{"formula": "C₁₇H₁₅NO₄S", "sg": "P-1, #2", "xc": "r2SCAN+rVV10", "per-atom electron population of the occupied C(2p) states": 2.8, "mean energy of the filled carbon 2p states measured from the valence band edge [eV]": -4.54, "per-atom electron population of the occupied H(1s) states": 0.7, "mean energy of the filled hydrogen 1s states measured from the valence band edge [eV]": -5.13, "per-atom electron population of the occupied O(2p) states": 4.6, "mean energy of the filled oxygen 2p states measured from the valence band edge [eV]": -3.97}
{"formula": "magnesium scandium aluminum sulfide MgScAlS₄", "sg": "Imma, #74", "xc": "r2SCAN", "average QTAIM charge of Mg [e]": 1.71, "average QTAIM charge of Sc [e]": 1.90, "average QTAIM charge of Al [e]": 2.35, "average QTAIM charge of S [e]": -1.49}
{"formula": "Bi5O7(NO3)", "sg": "P21/c", "xc": "r2SCAN", "atomic volume [Å³ per atom]": 16.6, "experiment": "volume = 16.52 Å³/atom (210 K, diffraction)"}
{"formula": "intermetallic La₃NiIr₂Zn₃", "sg": "P-62m, #189", "xc": "r2SCAN", "Drude plasma frequency [eV]": 3.46, "r.m.s. Fermi speed [×10⁵ m/s]": 3.96, "ρ_0 × λ [×10⁻¹⁶ Ω m²]": 17.9, "lowest Drude plasma frequency [eV]": 3.25, "ω_p,max [eV]": 3.84, "figure of merit ρλ along the optimal transport axis [×10⁻¹⁶ Ω m²]": 13.5}
{"formula": "barium manganese tin oxide Ba₄MnSn₃O₁₂", "sg": "Im-3m, #229", "xc": "r2SCAN+U shifted to the HSE06 gap", "zero-frequency electronic refractive index": 2.15, "ε_inf": 4.61, "index of refraction at 589 nm": 2.25, "Abbe number (ν_d)": 13, "absorption threshold for vertical transitions at α = 1 μm⁻¹ [eV]": 3.07, "theoretical offset of the absorption onset above the band gap [eV]": 0.41}
{"formula": "intermetallic ZrNb₂Al", "sg": "Cmcm, #63", "xc": "r2SCAN", "imaginary part of the interband dielectric function at 3 eV": 15, "imaginary part of the interband dielectric function at 5 eV": 11}
{"formula": "C₁₁H₈AgN₃O₃S", "sg": "P-1, #2", "xc": "r2SCAN+rVV10", "convex hull distance ΔE_hull [meV/atom]": 323, "atomisation energy per atom [eV per atom]": 5.02, "crystal density [g/cm^3]": 2.18}
{"formula": "intermetallic SrCu₉Sn₄", "sg": "I4/mcm, #140", "xc": "r2SCAN", "E_form [eV per atom]": -0.15}
{"formula": "Ti2VCl6", "sg": "C2/m", "xc": "r2SCAN+U+rVV10", "electron effective mass parallel to the layers [m0]": 13, "electron effective mass m_n* (density of states) [m0]": 9.3, "electron effective density of states (Nc) at 300 K [cm⁻³]": 7.1e+20, "ΔE to next CB (same spin) [eV]": 0.01, "m_h* [m0]": 18, "in-plane hole effective mass [m0]": 13}
{"formula": "AgBr₂Cl", "sg": "Cm, #8", "xc": "r2SCAN+rVV10", "CBM effective mass [m0]": 0.39}
{"formula": "intermetallic CaMg₂Cu₂Sn₂", "sg": "R-3m, #166", "xc": "r2SCAN", "N(E_F) [per eV per atom]": 0.21}
{"formula": "Cd₂GeCl₆", "sg": "P-31m, #162", "xc": "r2SCAN+rVV10", "m_e* in the ab plane [m0]": 0.57, "electron effective mass along the c axis [m0]": 0.67}